rhombohedral bismuth triselenide by HSE06@PBE -> calculated band gap 0.52 eV; vs lab value: band gap = 0.2 eV (trigonal layered, optical measurement)
tetragonal Zr$_3$Ga$_2$ [P4/mbm, No. 127], +0.75% biaxial strain in the (001) plane by DFT (PBEsol) -> lattice constant a 7.321 Å, lattice constant c 3.626 Å, density 7.060 g/cm³, mean distance to the nearest neighbour 2.698 Å, shortest distance from Zr to its first shell of neighbours 2.756 Å, longest distance from Zr to its first shell of neighbours 3.249 Å; vs lab value: unstrained Zr3Ga2 (U3Si2 type, P4/mbm): a = 7.349, c = 3.692 Å
orthorhombic ordered VW$_{0.5}$Mo$_{0.5}$S$_4$ [Pmm2, No. 25] by PBE+D3(BJ) -> lattice constant a 3.146 Å, lattice constant b 11.77 Å, lattice constant c 5.460 Å, density 5.241 g/cm³, mean distance to the nearest neighbour 2.357 Å, shortest distance from Mo to its first shell of neighbours 2.386 Å
hexagonal Pb$_3$Si$_3$N$_8$ [P-6, No. 174] by PET-OMAD-S (machine-learned potential) -> elastic constant C44 49.02 GPa, Poisson's ratio (Hill average) 0.267, longitudinal speed of sound in a polycrystal 5.253 km/s, transverse speed of sound in a polycrystal 2.962 km/s, elastic Debye temperature 410.7 K
hexagonal ordered W$_{0.5}$Mo$_{0.5}$Se$_2$ [P-6m2, No. 187], -1.2% biaxial strain in the (0001) plane by DFT (LDA) -> volume 19.0 Å³/atom
trigonal Ge$_2$InSbTe$_5$ [P-3m1, No. 164], P-3m1 order with 33% unlike pairs by rev-vdW-DF2 -> volume 29.8 Å³/atom
hexagonal MoSSe [P-6m2, No. 187], -1.5% biaxial strain in the (0001) plane by PBE+D3(BJ) -> volume 18.0 Å³/atom
rhombohedral ScGaO$_3$ [R32, No. 155], at 16 GPa by GLLB-SC -> mean electron effective mass 0.48 m_e